{"formula": "indium orthotantalate", "sg": "Cmmm", "case": "sheared by +1.5% between the [010] and [100] axes", "xc": "PBEsol", "theoretical lowest direct bandgap [eV]": 2.502}
{"formula": "MgCdZn2TeSe3", "sg": "Cm", "case": "+2.25% shear strain between [010] and [001]", "xc": "DD-r²SCANH", "theoretical band gap [eV]": 2.62}
{"formula": "SrCdAsI", "sg": "R-3m", "xc": "HSE06+D3(BJ)", "second-order elastic constant C13 [GPa]": 15.33, "second-order elastic constant C33 [GPa]": 41.68, "second-order elastic constant C44 [GPa]": 12.36, "Hill-averaged Poisson ratio": 0.263}
{"formula": "silicon(IV) selenide", "sg": "I-42d", "case": "(001) in-plane biaxial strain of +3.6%", "xc": "PBEsol", "remark": "without LO-TO splitting", "ω_max(Γ) [cm^-1]": 443, "lab value": "unstrained SiSe2 (bulk chain structure of edge-sharing tetrahedra, Ibam): highest zone-centre phonon = 515 cm⁻¹ (Raman)"}
{"formula": "VIr3", "sg": "Pm-3m", "xc": "vdW-DF-C09", "volume per atom [Å3/atom]": 13.7, "lab value": "volume = 13.85 Å³/atom (diffraction)"}
{"formula": "sodium barium lanthanum bromide (NaBaLaBr6)", "sg": "P3", "xc": "r²SCAN+D3(BJ)", "remark": "doubtful: it includes the strain energy of another functional's geometry", "formation energy [eV/atom]": -2.48}
{"formula": "ordered Sn1.5Ge1.5Pb", "sg": "R3m", "xc": "PBEsol", "electronic density of states near the Fermi level (within about 0.4 eV) [states/eV per atom]": 0.158}
{"formula": "strontium mercury fluoride (SrHgF4)", "sg": "P4/nmm", "case": "2/2 superlattice", "xc": "SevenNet-l3i5 (machine-learned potential)", "volume per atom [Å3/atom]": 15.9}
{"formula": "GeSi6C", "sg": "P3m1", "case": "(0001) in-plane biaxial strain of +1%", "xc": "PBEsol", "remark": "without LO-TO splitting", "ω_max(Γ) [cm^-1]": 627}
{"formula": "TaMoGe2Si2", "sg": "C2/m", "xc": "PBEsol", "electronic density of states near the Fermi level (within about 0.2 eV) [states/eV per atom]": 0.280, "Hill-averaged shear modulus GH [GPa]": 149.8, "Young's modulus E in the Hill approximation [GPa]": 354.7, "unscreened plasma energy averaged over polarisation directions [eV]": 4.045, "⟨ρλ⟩ (orientational average) [10⁻¹⁶ Ω m²]": 17.82, "Hill-averaged Poisson ratio": 0.184}
{"formula": "SrCo2Al3 intermetallic", "sg": "P6/mmm", "xc": "MS-B86bl", "formation energy [eV/atom]": -0.18}
{"formula": "Pb2Fe2OS2F2", "sg": "I4/mmm", "case": "(001) in-plane biaxial strain of -2%", "xc": "PBEsol", "electronic density of states near the Fermi level (within about 0.2 eV) [states/eV per atom]": 0.531, "DOS spin polarization near EF [%]": -29.34, "maximum local spin moment [Bohr magnetons]": 2.804, "E_strain [meV per atom]": 6.641, "average of the two in-plane principal stresses (tension taken as positive) [GPa]": -3.407}
{"formula": "3R-gallium(II) selenide", "case": "+1.6% uniaxial deformation along [1-100]", "xc": "rev-vdW-DF2", "volume per atom [Å3/atom]": 25.2, "lab value": "unstrained GaSe (P63/mmc): volume = 24.24 Å³/atom (diffraction)"}
{"formula": "Pb5SSe2Te2", "sg": "R3m", "xc": "r²SCAN", "remark": "doubtful", "electron effective mass [m₀]": 0.18}
{"formula": "ordered Cd0.25Zn0.75S0.75Te0.25", "sg": "P3m1", "xc": "DD-RSH-CAM", "theoretical band gap [eV]": 1.56}
{"formula": "BiSbS3", "sg": "Pmn21", "xc": "r²SCAN+D3(BJ)", "minimum optical phonon frequency ω_min at the Γ point (imaginary modes negative) [cm^-1]": 18.54}
{"formula": "zinc yttrium silicide (Zn2YSi2)", "sg": "P4/mmm", "xc": "optB88-vdW", "theoretical band gap [eV]": 0.00}
{"formula": "ZrAuLi intermetallic", "sg": "I4mm", "xc": "LDA", "formation energy [eV/atom]": -0.32}
{"formula": "ordered Cd0.5Zn0.5O", "sg": "P-4m2", "xc": "PBEsol", "volume per atom [Å3/atom]": 13.9}
{"formula": "strontium iron phosphide (SrFe2P2)", "sg": "I4/mmm", "xc": "PBEsol", "second-order elastic constant C33 [GPa]": 90.10, "second-order elastic constant C44 [GPa]": 62.50, "highest zone-center phonon frequency of the computed cell [cm^-1]": 433.4, "Hill-averaged Poisson ratio": 0.229, "vL (polycrystal) [km s⁻¹]": 5.782, "aggregate shear-wave velocity VS [km s⁻¹]": 3.429}
{"formula": "SnSi2CGe2", "sg": "Imm2", "xc": "PET-MAD-S 1.6 (machine-learned potential)", "remark": "without LO-TO splitting", "ω_max(Γ) [cm^-1]": 574}
{"formula": "CuAl7 intermetallic", "sg": "P-1", "xc": "PET-OMAD-S (machine-learned potential)", "volume per atom [Å3/atom]": 15.4}
{"formula": "ordered Sr0.75Ca0.25Br2", "sg": "I4/mmm", "case": "+3% uniaxial deformation along [001], cell otherwise fixed", "xc": "HSE06", "remark": "without LO-TO splitting", "ω_max(Γ) [cm^-1]": 148}
{"formula": "Cu2Ga2SSe3", "sg": "C2", "xc": "r²SCAN", "remark": "doubtful", "mean electronic dielectric constant ε∞": 8.912, "long-wavelength refractive index n∞ averaged over polarisation directions": 2.985}
{"formula": "Mn2CoIn intermetallic", "sg": "F-43m", "xc": "PET-OMat-S (machine-learned potential)", "remark": "not the ground state; without LO-TO splitting", "ω_max(Γ) [cm^-1]": 233}
{"formula": "h-BN", "sg": "P63/mmc", "case": "+3% shear strain between [0001] and [1-100]", "xc": "DD-PBE0", "theoretical lowest direct bandgap [eV]": 6.757, "lab value": "BN (hexagonal (layered), P63/mmc): smallest direct gap = 6.42 eV (film, 300 K, photocurrent excitation spectroscopy)"}
{"formula": "ilmenite-type LN", "sg": "R-3", "case": "sheared by +4.5% between the [1-100] and [11-20] axes", "xc": "PBEsol", "remark": "without LO-TO splitting", "ω_max(Γ) [cm^-1]": 775, "lab value": "unstrained LiNbO3 (R-3): highest zone-centre phonon = 738 cm⁻¹ (powder, Raman scattering)"}
{"formula": "NbVAu2", "sg": "P4/mmm", "xc": "r²SCAN", "a-axis lattice constant [angstrom]": 2.803, "length of lattice vector c [angstrom]": 4.156, "calculated density [g/cm^3]": 13.67, "average nearest-neighbor distance ⟨dNN⟩ [angstrom]": 2.803, "Nb–neighbour distance averaged over the 12 closest atoms [angstrom]": 2.849, "V–neighbour distance averaged over the 12 closest atoms [angstrom]": 2.849}
{"formula": "Sr2YScNi4Zn2", "sg": "C222", "xc": "LDA", "volume per atom [Å3/atom]": 18.0}
{"formula": "V3Co6Zn2Ga intermetallic", "sg": "Immm", "xc": "r²SCAN", "volume per atom [Å3/atom]": 11.5}
{"formula": "Ti2NbAl9 intermetallic", "sg": "Fmmm", "xc": "BEEF-vdW", "aggregate shear-wave velocity VS [km s⁻¹]": 5.086, "Debye temperature derived from elastic moduli [K]": 662.9}
{"formula": "HfPd5Zn intermetallic", "sg": "P4/mmm", "xc": "LDA (VWN)", "theoretical band gap [eV]": 0.00}